Calculated properties

- CTaTi$_{2}$ [P6$_{3}$/mmc, No. 194], at p = 10 GPa: HSE06 near-Fermi-level density of states (DOS, window half-width ≈ 0.2 eV) 0.607 states/eV per atom
- zinc oxide [P3m1, No. 156]: PET-OMAD-S (machine-learned potential) V/N 11.8 Å³/atom [experiment: ZnO (P63mc): volume 11.90 Å³/atom (298 K, diffraction)]
- Cr$_{2}$InO$_{8}$Sc [P$\bar{3}$m1, No. 164]: optB88-vdW calculated band gap E$_{g}$ 1.54 eV
- ScFeGe [I4/mmm], spins ferromagnetic: PBEsol+SOC magnetic moment 0.07 Bohr magnetons per atom
- half-Heusler PbPtZr: AM05 enthalpy of formation -0.67 eV per atom
- Zr2Si [I4/mcm]: HSE06 near-Fermi-level density of states (DOS, window half-width ≈ 0.2 eV) 0.386 states/eV per atom
- Mg2CdZnS4 [Cm], Cm order: HSE06 energy difference ΔE with respect to the R3m ordered configuration -9.603 meV per atom
- C$_{6}$H$_{12}$Te$_{2}$ [P$\bar{1}$, No. 2], in the C$_{6}$H$_{12}$Se$_{2}$ lattice: HSE06+D3 calculated band gap E$_{g}$ 1.71 eV